Lattice constant c, by material and method

### Cs2NiO2 (I4/mmm)
| source | value | notes |
|---|---|---|
| DFT-PBEsol | 13.39 Å | calculated |
| DFT-HSE06 | 13.63 Å | calculated |
| experiment | 13.561 Å | 298 K, powder X-ray diffraction |

### AuCN (P6mm)
| source | value | notes |
|---|---|---|
| HSE06+D3 | 5.07 Å | calculated |
| experiment | 5.09 Å | hexagonal |

### KBrF6 (R-3)
| source | value | notes |
|---|---|---|
| DFT-r2SCAN | 7.285 Å | calculated |
| DFT-PBEsol | 7.327 Å | calculated |
| experiment | 7.287 Å | K[AsF6] type, single crystal, 100 K, single-crystal XRD |

### BaIr2In9 (P6/mmm)
| source | value | notes |
|---|---|---|
| DFT-r2SCAN | 4.327 Å | calculated |
| experiment | 4.27 Å | 293 K, diffraction |